DFT results

η-AuSn4 in Ccce, uniaxial strain ε = +3% along [010] | LDA | density of states within about 0.2 eV of the Fermi level: 0.426 states/eV per atom
ScGaInAlN4 in Pm | WC | calculated smallest direct gap: 1.642 eV
IO4Sb2Yb in P4/mmm | MACE-MPA-0 (machine-learned potential) | energy of formation: -1.85 eV/atom
Lu2IrCo in P4/mmm | LAK | net moment: 0.12 μB/atom
LaNiO3 in R-3c, +1.2% uniaxial strain along [1-100] | r2SCAN | volume: 11.1 Å³/atom; vs expt.: unstrained LaNiO3 (R-3c): volume 11.30 Å³/atom (diffraction)
Pt5CdSi (platinum cadmium silicide) in P4/mmm | PBEsol (remark: without LO-TO splitting) | top optical phonon: 374 cm-1
Ti5W4Al intermetallic in P4/mmm | EAM (force field) | bulk modulus: 178 GPa
Sr2Se3 (strontium selenide) in P-1 | r2SCAN+D3(BJ) | mean electron mass: 0.32 m_e
NiO in I4/m | PBEsol | density of states within about 0.2 eV of the Fermi level: 0.798 states/eV per atom
CoFeIP, two-dimensional structure, biaxially strained in plane by +3% | r2SCAN (remark: doubtful) | shortest distance from I to its first shell of neighbours: 2.483 Å | longest distance from I to its first shell of neighbours: 2.490 Å
AsBrTe in C2/m, in the unit cell of TeAsI | HSE06+D3 | calculated band gap: 0.98 eV
LiTaO2 in P-6m2 | r2SCAN | density of states within about 0.4 eV of the Fermi level: 0.451 states/eV per atom | energy relative to the P63/mmc order: 662.9 meV/atom
C12H8N2O4 in P-1, pressurized to 2 GPa | r2SCAN+D4 | mean electron mass: 0.91 m_e
MnTiF6 in R-3 | SCAN | net moment: 0.62 μB/atom
La2NiPdZn intermetallic in Imm2 | PBEsol+DMFT | largest lasting moment of a d shell in the paramagnet: 0.071 μB | largest instantaneous moment of a d shell: 1.002 μB | mass enhancement of the quasiparticles: 1.090
AgTaO3 (silver tantalum oxide) in Pm-3m | HSE06 | calculated band gap: 3.42 eV